DFT results

r2SCAN meta-GGA gives indium borate (space group R32, rhombohedral) a rigidity modulus of 54 GPa and an E-modulus of 147 GPa. r2SCAN+rVV10 predicts that Bi2Zn13SnO8F24 (space group P2/m, monoclinic) has a rigidity modulus of 44 GPa and an E-modulus of 118 GPa. r2SCAN meta-GGA gives Cs3Cu3P2 (space group R-3m, rhombohedral) a rigidity modulus of 8 GPa and an E-modulus of 22 GPa. r2SCAN meta-GGA predicts that HfZrCS (space group P-3m1) has a rigidity modulus of 126 GPa and an E-modulus of 306 GPa. r2SCAN+D4 gives germanium difluoride (space group Pnma, orthorhombic) a rigidity modulus of 13 GPa and an E-modulus of 31 GPa. r2SCAN+rVV10 gives Sr2Y3Pd9P7 (space group P-6, hexagonal) a rigidity modulus of 49 GPa and an E-modulus of 130 GPa. r2SCAN+rVV10 gives GaAl4Sb5 (space group Cmc21) a rigidity modulus of 32 GPa and an E-modulus of 81 GPa. r2SCAN meta-GGA predicts that PdCr2O6 (space group P2/m) has a rigidity modulus of 118 GPa and an E-modulus of 302 GPa. r2SCAN+U gives Zn11Mn6Fe6O32 (space group R-3m, rhombohedral) a rigidity modulus of 68 GPa and an E-modulus of 181 GPa. r2SCAN meta-GGA predicts that AlO(OH) (space group Pmn21) has a rigidity modulus of 150 GPa and an E-modulus of 350 GPa. In experiments on it, the shear modulus is 145.2 GPa (single crystal, Brillouin scattering). r2SCAN meta-GGA predicts that LaReBeB3 (space group Cmmm) has a rigidity modulus of 151 GPa and an E-modulus of 353 GPa. r2SCAN+rVV10 predicts that GdO (space group P3m1) has a rigidity modulus of 39 GPa and an E-modulus of 104 GPa.